Calculated properties

compound & space group & system & experiment & method & volume [Å³/atom] \\
\hline
orthorhombic SnAs$_{2}$S & Pmn2$_{1}$ & - & - & r2SCAN+rVV10 & 24 \\
monoclinic PdK$_{2}$I$_{2}$Br$_{4}$ & C2/m & - & - & r2SCAN+rVV10 & 32 \\
orthorhombic intermetallic MgNiIn$_{2}$ & Cmcm & - & - & r2SCAN meta-GGA & 19 \\
Nb2CuC & P63/mmc & - & - & r2SCAN+rVV10 & 14 \\
tetragonal tantalum iron germanide Ta$_{4}$FeGe & P4/mcc & - & - & r2SCAN meta-GGA & 16 \\
BeIn2At4 & P21 & - & - & r2SCAN+rVV10 & 39 \\
Ag2Ba3O5Br & P4/mmm & - & - & r2SCAN+rVV10 & 19 \\
tetragonal lanthanum ruthenium carbide LaRuC & P4/nmm & no spin & - & DFT (PBE) & 20 \\
wurtzite magnesium sulphide & - & - & MgS (Fm-3m): volume = 17.61 Å³/atom (diffraction) & DFT (PBE) & 23 \\
(PI4)(PO2I2) & P1 & - & - & optB86b-vdW & 35 \\
monoclinic barium rhodium oxide BaRh$_{3}$O$_{6}$ & C2/m & - & - & r2SCAN+rVV10 & 15 \\
tetragonal FeB$_{2}$O$_{4}$ & I$\bar{4}$2d & - & - & r2SCAN+U & 9 \\
Nb2AsTe2 & R-3m & - & - & r2SCAN+rVV10 & 24 \\
tetragonal MoNTe & P4/nmm & - & - & r2SCAN+rVV10 & 18 \\
orthorhombic intermetallic In$_{9}$Pb$_{2}$Bi$_{9}$ & Pmm2 & - & - & r2SCAN meta-GGA & 39 \\
monoclinic intermetallic LaRuSn & C2/m & - & - & r2SCAN meta-GGA & 24 \\
A15 PdV$_{3}$ & - & - & volume = 14.07 Å³/atom (diffraction) & DFT (PBE) & 14 \\
Li2AuBi & Cmcm & - & Li2AuBi (F-43m): volume = 18.38 Å³/atom (diffraction) & r2SCAN+rVV10 & 21 \\
tetragonal intermetallic NbRu$_{2}$Zn & P4/mmm & - & - & r2SCAN meta-GGA & 15 \\
B1 zirconium mononitride & - & - & volume = 11.99 Å³/atom (diffraction) & r2SCAN meta-GGA & 12 \\
monoclinic thallium manganese iron selenide Tl$_{3}$MnFeSe$_{4}$ & C2 & - & - & r2SCAN meta-GGA & 28 \\
cubic OsCrLaKO$_{6}$ & F$\bar{4}$3m & - & - & r2SCAN meta-GGA & 12 \\
monoclinic bismuth indium selenide Bi$_{3}$InSe$_{6}$ & P2$_{1}$/m & - & - & r2SCAN+rVV10 & 28 \\
tetragonal cesium iron zinc arsenide CsFe$_{2}$Zn$_{2}$As$_{3}$ & P4mm & - & - & r2SCAN meta-GGA & 22 \\
tetragonal potassium oxide K$_{4}$O$_{3}$ & P4/mbm & - & - & DFT (PBE) & 21 \\
monoclinic vanadyl trifluoride & P2$_{1}$/c & - & volume = 13.02 Å³/atom (183 K, diffraction) & r2SCAN+rVV10 & 13 \\
monoclinic arsenic(III) telluride & C2/m & - & - & rev-vdW-DF2 & 28 \\
CsCrMo2O8 & P-3m1 & - & - & r2SCAN meta-GGA & 19 \\
tetragonal rubidium cobalt iron fluoride RbCoFeF$_{7}$ & P4mm & - & - & r2SCAN meta-GGA & 15 \\
orthorhombic Au$_{2}$BaSiS$_{4}$ & I222 & - & - & r2SCAN+rVV10 & 24 \\
Ba(PF6)2 & P-421m & - & - & r2SCAN+rVV10 & 14 \\
tetragonal barium manganese niobium oxide Ba$_{4}$Mn$_{2}$Nb$_{2}$O$_{11}$ & I4/mmm & - & - & r2SCAN+U & 15 \\